{"compound": "SnGeSi6", "space_group": "P1", "system": "P1-type order, 56% pairs of dissimilar atoms", "method": "GFN1-xTB (tight binding)", "volume [Å³ per atom]": 23.3}
{"compound": "platinum disulphide", "space_group": "P-3m1", "method": "PBE+D3(BJ)", "volume [Å³ per atom]": 17.3, "experiment": "volume 18.26 Å³/atom (diffraction)"}